Simulation summary

## orthorhombic NiBe3Al2 (No. 63)
r²SCAN results
formation energy: -0.3 eV atom⁻¹

## FeV2Se4 (Pm)
r²SCAN results
maximum on-site magnetic moment: 3.47 μB
μ_0M_s: 0.01 T
abs((N_↑ − N_↓)/(N_↑ + N_↓)) at E_F: 50 %

## GdCuAl3 (I4mm)
r²SCAN results
theoretical density: 5.49 g/cm³
energy relative to the most stable decomposition products: -10 meV atom⁻¹
energy of cohesion: 4.21 eV atom⁻¹
density of states at the Fermi level: 0.24 per eV per atom

## trigonal Mn2TeO6 (No. 162)
r²SCAN+U results
mean atomic volume: 10 Å3/atom

## triclinic RbLiTiF6 (No. 2), non-spin-polarized
r²SCAN+U results
mean atomic volume: 17 Å3/atom

## triclinic (C4H4N2)(C2I2) (No. 2)
r²SCAN+D4 results
mean atomic volume: 16 Å3/atom
experimental value: volume 15.73 Å³/atom (293 K, diffraction)

## KICl (I4/mmm)
HSE results
calculated bandgap energy: 2.6 eV

## monoclinic sodium pyrosilicate (No. 5)
a learned potential, on a structure that the potential relaxed and DFT didn't results
equilibrium volume V_0 from ML force field relaxation only (no DFT relaxation): 12.61 Å3/atom
ΔE_f with both energy and relaxation from an ML potential instead of DFT: -2.436 eV atom⁻¹
ΔE_MLIP vs. competing phases (MLIP-relaxed, not DFT-relaxed): 63 meV atom⁻¹
experimental value: Na6Si2O7 (phase not stated): formation enthalpy -3583 kJ/mol (298 K)